compound & space group & system & functional & remark & result & expt. \\
\hline
(112)-oriented tetragonal SnRh$_6$Mo surface & No. 123 & - & r2SCAN meta-GGA & - & surface energy per unit area 2.09 J/m² & - \\
BaMgO2 & Pnma & - & HSE06 hybrid DFT & - & computed energy band gap 4.43 eV & - \\
monoclinic Ta$_{24}$Y$_7$LuN$_{48}$ & No. 8 & - & r²SCANh & - & net magnetization 0.00 μB per atom & - \\
W2Ga5 & P4/mbm & - & r2SCAN meta-GGA & - & modulus of elasticity in shear 76 GPa; E-modulus 197 GPa & - \\
monoclinic copper monoxide & - & - & r²SCAN+U & - & modulus of elasticity in shear 29 GPa; E-modulus 80 GPa & shear modulus = 47 GPa (polycrystal, measured elastic data extrapolated to full density), Young's modulus = 125 GPa (polycrystal, measured elastic data extrapolated to full density) \\
CsCl-type CdDy & - & - & r2SCAN meta-GGA & - & crystal density 8.87 g/cm^3; E$_{compound}$ − E$_{competing}$ phases -55 meV atom⁻¹; DOS(E$_F$) 0.93 per eV per atom & - \\
monoclinic SnCs$_2$As$_2$Se$_9$ & No. 4 & - & DD-r²SCANH with spin-orbit coupling & - & computed energy band gap 1.76 eV & SnCs2As2Se9 (monoclinic): band gap = 1.45 eV \\
(121)-oriented orthorhombic gadolinium orthoaluminate surface & - & - & r2SCAN meta-GGA & on (121), next to Al and O & activation barrier E$_a$ for H$_2$(ads) dissociation calculated with the r2SCAN functional 0.58 eV; r2SCAN activation energy for H$_2$ dissociation from the gas phase 0.481 eV; transition-state (TS) energy for H$_2$ splitting at the r2SCAN level 0.48 eV & - \\
monoclinic In$_{15}$LaTe$_8$Se$_{16}$ & No. 8 & - & HSEsol & - & bandgap calculated with spin–orbit coupling (SOC) 2.03 eV; crystal density 4.94 g/cm^3; E$_{compound}$ − E$_{competing}$ phases 45 meV atom⁻¹ & - \\
trigonal dizirconium carbide (Zr$_2$C) & No. 164 & spin-paired calculation & r2SCAN meta-GGA & - & V/N 17.5 Å3/atom & - \\
(010)-oriented orthorhombic Ir$_2$Sc$_3$Ge$_3$ surface & No. 63 & - & r2SCAN meta-GGA & - & surface energy per unit area 1.16 J/m² & - \\
orthorhombic MoMnTeO$_6$ & No. 18 & - & r²SCAN+U+rVV10 & - & net magnetization 0.00 μB per atom & - \\
CaLa2PtO6 & P21/c & (100) surface & r²SCAN+rVV10 & may be polar & surface energy per unit area 1.65 J/m² & - \\
cubic W$_{31}$Ta & No. 225 & - & r2SCAN meta-GGA & - & E$_f$ -0.02 eV/atom & - \\
orthorhombic Si$_2$Se & No. 63 & bromine at an interstitial site & r²SCAN+rVV10, against HSE06's band edges & - & E$_C$ − E$_D$ 0.12 eV; acceptor energy level E$_A$ measured from the top of the valence band 0.48 eV; deepest defect level measured from the nearest band edge 0.12 eV & - \\
tetragonal Ag$_9$Cu & No. 123 & - & r2SCAN meta-GGA & - & Wulff shape elongation 1; flatness of the Wulff polyhedron 1.028; surface area fraction of the dominant form on the equilibrium crystal shape 62 %; Wulff-shape surface energy Σγ_hkl A$_{hkl}$/ΣA_hkl 0.98 J/m²; formation energy of a 5-nanometer particle 0.159 eV/atom; equilibrium morphology sphericity 0.93 & - \\
(111)-oriented orthorhombic PtNd$_2$O$_4$ surface & No. 64 & - & r2SCAN meta-GGA & - & surface energy per unit area 1.31 J/m² & - \\
orthorhombic ordered CdTe$_{0.75}$Se$_{0.25}$ & No. 25 & - & r2SCAN meta-GGA & - & modulus of elasticity in shear 14 GPa; E-modulus 39 GPa & - \\
monoclinic Hf$_2$Y$_2$N$_3$ & No. 12 & - & r2SCAN meta-GGA & - & E$_f$ -1.67 eV/atom & - \\
rhombohedral dibismuth tritelluride & No. 166 & - & r2SCAN meta-GGA & - & E$_f$ -0.27 eV/atom & formation enthalpy = -77.4 kJ/mol (298 K) \\
wurtzite-stannite Cu2CdGeS4 & Pmn21 & - & r²SCANh & - & V/N 19.8 Å3/atom & volume = 19.85 Å³/atom (diffraction) \\
trigonal Pb$_2$Sb$_2$Te$_5$ & No. 164 & neutral missing tellurium atom, Te-rich growth conditions & r²SCAN+rVV10 & - & energy of formation 1.90 eV & - \\
LaIr2Ga2 & P4/nmm & - & r2SCAN meta-GGA & - & V/N 18.9 Å3/atom & - \\
monoclinic AgBa$_6$O$_2$ & No. 15 & - & r²SCAN+rVV10 & - & crystal density 3.98 g/cm^3; E$_{compound}$ − E$_{competing}$ phases 55 meV atom⁻¹; cohesive energy per atom 3.73 eV/atom; DOS(E$_F$) 0.38 per eV per atom & - \\
orthorhombic NbTiO$_4$ & No. 65 & - & r2SCAN meta-GGA & - & crystal density 5.08 g/cm^3; E$_{compound}$ − E$_{competing}$ phases 20 meV atom⁻¹; cohesive energy per atom 6.79 eV/atom; DOS(E$_F$) 0.36 per eV per atom & - \\
Ge6Sb7Te16 & P1 & no spin & r²SCAN+rVV10 & - & V/N 31.3 Å3/atom & - \\
rhombohedral Ni$_6$Ca$_2$SiC & No. 166 & - & r2SCAN meta-GGA & - & minimum anti-site pair energy 1.47 eV & - \\
InGaBr3 & P21/c & - & r²SCAN+rVV10 & - & net magnetization 0.00 μB per atom & - \\
(0001)-oriented rhombohedral Pt$_2$Te$_3$ surface & No. 166 & - & r2SCAN meta-GGA & - & meta-GGA (r2SCAN) adsorption energy for *O 2.44 eV; r²SCAN adsorption energy of CO -0.03 eV; r2SCAN adsorption energy of O relative to that of CO 2.463 eV & - \\
orthorhombic Zn$_2$PN$_3$ & No. 36 & - & r2SCAN meta-GGA & - & effective mass of electrons 0.34 m_0 & - \\
rhombohedral MoCa$_3$O$_6$ & No. 148 & - & the study of doping limits (r²SCAN, against HSE06's band edges) & - & n-type doping limit below the conduction band minimum -0.48 eV; p-type doping limit relative to the valence band maximum 1.51 eV & - \\
orthorhombic CoSc$_3$C$_4$ & No. 71 & - & r2SCAN meta-GGA & the magnetic order is undecided & net magnetization 0.00 μB per atom & - \\